tausonite (strontium titanium trioxide), -4.5% uniaxial strain along [111] by LDA (remark: without LO-TO splitting) -> highest zone-center phonon frequency 601 cm⁻¹ [experiment: unstrained SrTiO3 (cubic perovskite, Pm-3m): highest zone-centre phonon 546 cm⁻¹ (earlier experimental reports)]
hexagonal tungsten(IV) sulfide, +3% biaxial strain in the (0001) plane, other dimensions held by GFN1-xTB (tight binding) -> hole mass (harmonic mean over directions) 0.597 m_e, energy relative to the unstrained cell 22.08 meV/atom, mean in-plane stress, positive in tension 6.512 GPa [experiment: WS2 (single layer, P63/mmc): hole mass 0.39 m_e (monolayer, film, 300 K, parabolic fit of ARPES bands)]
BaNi2PAs (P4mm), +1.6% uniaxial strain along [110] by PBE -> volume 19.5 Å³ per atom
MgHgZnTe3 (P3m1) by PET-OMAD-S (machine-learned potential) -> lowest optical phonon at the zone centre (negative if imaginary) 18.78 cm⁻¹